{"compound": "CdEuGeS4", "space_group": "Ama2, #40", "method": "r²SCAN+D3", "lattice constant a [Å]": 10.139, "lattice constant b [Å]": 10.054, "lattice constant c [Å]": 6.445}
{"compound": "MnP-type NiSi", "space_group": "Pnma, #62", "method": "vdW-DF2", "bulk modulus [GPa]": 121, "expt.": "bulk modulus 165 GPa (powder, 300 K, synchrotron X-ray diffraction in a diamond anvil cell)"}
{"compound": "InF3", "space_group": "R-3c, #167", "system": "with r2SCAN cell and atomic positions", "method": "HISS", "theoretical band gap [eV]": 7.62, "expt.": "band gap 8.2 eV"}
{"compound": "chiolite (Al3Na5F14)", "method": "vdW-DF2", "lattice constant a [Å]": 7.113, "lattice constant c [Å]": 10.536, "expt.": "a = 7.014, c = 10.402 Å (diffraction)"}